Hf2Ga (I4/mcm): theory against experiment

Volume
- calculated, LDA: 18.66 Å³/atom
- calculated, PET-OMat-S (machine-learned potential): 19.82 Å³/atom
- calculated, MACE-MPA-0 (machine-learned potential): 19.55 Å³/atom
- calculated, PBEsol: 19.13 Å³/atom
- calculated, PBE: 19.88 Å³/atom
- calculated, PET-MAD-S 1.6 (machine-learned potential): 19.54 Å³/atom
- calculated, OFR2: 19.12 Å³/atom
- calculated, r2SCAN+rVV10+SOC: 19.34 Å³/atom
- calculated, SevenNet-l3i5 (machine-learned potential): 19.87 Å³/atom
- calculated, r2SCAN+rVV10: 19.37 Å³/atom
- calculated, r2SCAN: 19.58 Å³/atom
- calculated, PET-OMAD-S (machine-learned potential): 19.13 Å³/atom
- experiment: 19.74 Å³/atom (diffraction)

Band gap
- calculated, r2SCAN+rVV10: 0.00 eV
- calculated, PBEsol: 0.00 eV
- calculated, LAK: 0.00 eV
- calculated, HSE06: 0.00 eV
- calculated, PBE: 0.00 eV
- calculated, MS-B86bl: 0.00 eV
- calculated, rMS-RPBEl: 0.00 eV
- calculated, HSE12+SOC: 0.00 eV
- calculated, LDA: 0.00 eV
- calculated, AM05: 0.00 eV
- calculated, rSCAN: 0.00 eV
- calculated, r2SCAN: 0.00 eV
- calculated, r2SCAN+rVV10+SOC: 0.00 eV
- calculated, TPSS: 0.00 eV
- experiment: 0 eV (C16 (Al2Cu type), a metal, no gap)

Lattice constant a
- calculated, PBE: 6.718 Å
- calculated, PBEsol: 6.604 Å
- calculated, r2SCAN: 6.664 Å
- experiment: 6.686 Å (Al2Cu type)
- experiment: 6.69 Å (diffraction)